Calculated properties

Within r²SCAN, Reuss's bound at 300 K, beta-strontium orthosilicate is found to have a r2SCAN-calculated K$_{Reuss}$ at 300 K of 86.0 GPa.

Within r²SCAN+rVV10, rhombohedral germanium selenide is found to have a computed smallest direct band-gap energy E$_{g}$,dir of 0.52 eV. In the lab, GeSe (orthorhombic layered, Pnma) shows a smallest direct gap of 1.21 eV (300 K, photoreflectance).

DyHfN$_{2}$I (P3m1, No. 156) was studied in DD-RSH-CAM (remark: 4f levels left out), where its computed DD-RSH-CAM direct–fundamental gap difference E$_{g}$,dir − E$_{g}$ equals 1.14 eV.

the magnesium gallium aluminum boride Mg$_{3}$Ga$_{2}$Al$_{2}$B$_{8}$ (P-3m1, No. 164) was studied in r2SCAN, where its E$_{f}$ equals -0.14 eV/atom.

Within vdW-DF3-opt2, Hf2B2As (R-3m) is found to have a mean atomic volume of 13.4 A^3/atom.

Within r²SCAN+rVV10, Reuss's bound at 300 K, Cd$_{4}$Mn$_{5}$SbTe$_{8}$ (I-4m2, No. 119) is found to have a r2SCAN-calculated K$_{Reuss}$ at 300 K of 41.5 GPa.

intermetallic Ag$_{3}$Sn (I4/mmm, No. 139) was studied in r²SCAN+rVV10, where its current spin polarisation (positive for majority spin) equals 0.00 %, its rms electron velocity at the Fermi level equals 10.74 10⁵ m/s, its smallest unscreened plasma frequency for any polarisation direction equals 6.54 eV, its ρλ product equals 11.3 10⁻¹⁶ Ω m², its resistivity × electron MFP, best axis equals 10.8 10⁻¹⁶ Ω m² and its product of bulk resistivity and mean free path along the least favourable axis equals 12.7 10⁻¹⁶ Ω m².

the zinc scandium titanium nitride ZnSc$_{8}$Ti$_{9}$N$_{18}$ (C2/m, No. 12) was studied in r2SCAN, where its visible light transmission (VLT) at 10 nm film thickness equals 68 %, its reflectance at 633 nm equals 13 %, its polarization contrast in reflectance at 633 nm equals 11 points, its average interband ε$_{2}$ from 800 to 2500 nm equals 5.6, its ⟨σ$_{abs}$⟩/V over the 700–1350 nm band for a small sphere in H₂O equals 22.9 μm² per μm³ and its ⟨σ$_{abs}$⟩/V over the 400–700 nm band for a small sphere in H₂O equals 15.0 μm² per μm³.

CsSn3As3 (Pnma) was studied in HSE06, where its E$_{f}$ equals -0.29 eV/atom.

Within r²SCAN+U, CaPbFeNbO$_{6}$ (R3, No. 146) is found to have a computed smallest direct band-gap energy E$_{g}$,dir of 2.50 eV.

the zirconium molybdenum nitride ZrMo$_{2}$N$_{4}$ (Cc, No. 9) was studied in r²SCAN, Reuss's bound at 300 K, where its r2SCAN-calculated K$_{Reuss}$ at 300 K equals 252.5 GPa.

the rhodium silicide RhSi$_{2}$ (Fm-3m, No. 225) (spin-orbit: if heavy) was studied in phonons alone in r²SCAN, at 300 K, where its resistivity due to electron-phonon scattering at 300 K equals 20.74 micro-ohm cm and its electronic mean free path ℓ at T = 300 K from r²SCAN, with any spin–orbit coupling correction included equals 5.1 nm.

Within r2SCAN, the aluminum hafnium oxide Al$_{2}$HfO$_{5}$ (Cmcm, No. 63) is found to have a mean atomic volume of 11.0 A^3/atom.

Within r²SCAN+rVV10, the (01-15) surface of ZnBeTeSe (R3m, No. 160) (remark: may be polar) is found to have a surface energy of 0.76 J m-2.

SiB$_{2}$O$_{5}$ (P3$_{1}$21, No. 152) (temperature: 300) was studied in Boltzmann equation in PET-MAD, on a structure that the potential relaxed and DFT didn't, where its MLIP-BTE fraction of phonon thermal conductivity arising from intermode tunneling at 300 K equals 8.38 %, its τ$_{4ph}$⁻¹/τ$_{tot}$⁻¹ for heat-carrying phonons at T = 300 K (machine-learned potential, Boltzmann equation) equals 16.9 %, its phonon mean free path at 50% cumulative lattice thermal conductivity at 300 K (BTE, machine-learning potential) equals 13.2 nm, its κ$_{L}$ along a at 300 K (MLIP, BTE) equals 4.88 W/(m·K), its κ$_{lat}$ along the b axis at 300 K from the phonon Boltzmann equation with a machine-learned potential equals 4.88 W/(m·K) and its lattice thermal conductivity along [001] at 300 K obtained by solving the BTE with MLIP force constants equals 2.82 W/(m·K).

the neodymium gold arsenide Nd$_{3}$Au$_{3}$As$_{4}$ (I-43d, No. 220) was studied in r2SCAN (remark: 4f moments left out), where its net magnetization equals 0.00 Bohr magnetons per atom.

the barium copper tin telluride BaCu$_{2}$SnTe$_{4}$ (P3$_{1}$21, No. 152) (temperature: 300) was studied in Boltzmann equation in r²SCAN+rVV10, where its κ$_{l}$,avg (300 K, phonon BTE, r2SCAN) equals 0.72 W/(m·K), its lattice thermal conductivity along the least conductive direction at 300 K (BTE, r2SCAN) equals 0.70 W/(m·K), its lattice thermal conductivity anisotropy ratio κ$_{max}$/κ$_{min}$ at 300 K (BTE, r2SCAN) equals 1.09, its r2SCAN BTE mode-averaged phonon linewidth normalized by frequency at 300 K equals 3.62 % and its wave-like tunneling fraction of the lattice thermal conductivity at 300 K from the Boltzmann transport equation with r2SCAN equals 22.85 %.

Within isotropic Eliashberg theory in r²SCAN, Zr8N5 (P-4m2) is found to have a superconducting T$_{c}$ within the isotropic approximation to Eliashberg theory of 0.4 K.

the zinc nickel oxide ZnNi$_{4}$O$_{5}$ (C2/m, No. 12) was studied in r²SCAN+U, where its shear modulus equals 100 GPa and its Young's modulus of elasticity equals 258 GPa.

Within r2SCAN, the titanium vanadium oxide TiV$_{2}$O$_{7}$ (Pa-3, No. 205) is found to have a shear modulus of 39 GPa and a Young's modulus of elasticity of 98 GPa.

The (10-11) surface of scandium selenide Sc$_{5}$Se$_{4}$ (R-3m, No. 166) was studied in PBEsol, where its surface energy equals 0.87 J m-2.

The (1 0 0) surface of Bi$_{8}$SiF$_{6}$ (C2/c, No. 15) was studied in r2SCAN, where its surface energy equals 0.17 J m-2.

Within r²SCAN+U, with PBEsol+U's ε∞, the chromium titanium vanadium oxide CrTi$_{2}$V$_{2}$O$_{8}$ (P1, No. 1) is found to have an ε(0) of 52.0.

Within r2SCAN, Mo$_{10}$Si$_{5}$P (I422, No. 97) is found to have a mean atomic volume of 14.1 A^3/atom.